Simulation summary

compound & space group & case & measured & theory & remark & result \\
\hline
CuPtAl₃ & P2/c & superlattice with a 2 + 2 repeat & - & DFT-PBEsol & doubtful: the k-mesh, or the interpolation on it, may be too coarse & density of states N(E) averaged over approximately EF ± 0.4 eV 0.188 states/eV per atom \\
AuAlSn & P4₂/mmc & superlattice with a 1 + 1 repeat & - & WC & - & density of states N(E) averaged over approximately EF ± 0.4 eV 0.288 states/eV per atom; shear modulus (VRH average) 16.90 GPa; Young's modulus E in the Hill approximation 47.54 GPa; isotropic Poisson ratio (VRH) 0.407; polycrystalline longitudinal elastic wave velocity vl 3.534 km/s; S-wave velocity of the polycrystalline material 1.400 km/s \\
LiIrNiGa & F4̄3m & - & - & WC & - & density of states N(E) averaged over approximately EF ± 0.4 eV 0.385 states/eV per atom \\
Y₂GaSn₂ & Immm & - & - & MS0 & - & density of states N(E) averaged over approximately EF ± 0.4 eV 0.492 states/eV per atom \\
TaSi2 & I4/mmm & - & - & DFT-PBEsol & - & density of states N(E) averaged over approximately EF ± 0.4 eV 0.282 states/eV per atom \\
L21 Co₂FeAl & - & - & CoFe0.5Al0.5 (Pm-3m): ordered moment 2.68 μB (film, 10 nm, for Fe, 300 K, XMCD sum rules) & DFT-HSE06 & - & density of states N(E) averaged over approximately EF ± 0.4 eV 0.330 states/eV per atom; DOS spin polarization near EF -16.38 %; largest local magnetic moment (spin contribution) 3.153 Bohr magnetons \\
CoPdSi2 & P21/m & 1 + 1 superlattice & - & SCAN & - & density of states N(E) averaged over approximately EF ± 0.4 eV 0.266 states/eV per atom \\
InGaBiAs & P4̄m2 & superlattice with a 2 + 2 repeat & - & DFT-r2SCAN & - & density of states N(E) averaged over approximately EF ± 0.4 eV 0.088 states/eV per atom \\
ordered CaMg₀.₇₅Cd₀.₂₅ & Im3̄m & - & - & r²SCAN+SOC & - & density of states N(E) averaged over approximately EF ± 0.4 eV 0.757 states/eV per atom \\
NbCoGe & Pnma & - & - & optB86b-vdW & - & density of states N(E) averaged over approximately EF ± 0.4 eV 0.626 states/eV per atom \\
HfPdNiZn & F4̄3m & - & - & DFT-PBEsol & - & density of states N(E) averaged over approximately EF ± 0.4 eV 0.622 states/eV per atom \\
NiAgIn₄ & P4/nbm & superlattice with a 1 + 1 repeat & - & AM05 & - & density of states N(E) averaged over approximately EF ± 0.4 eV 0.448 states/eV per atom \\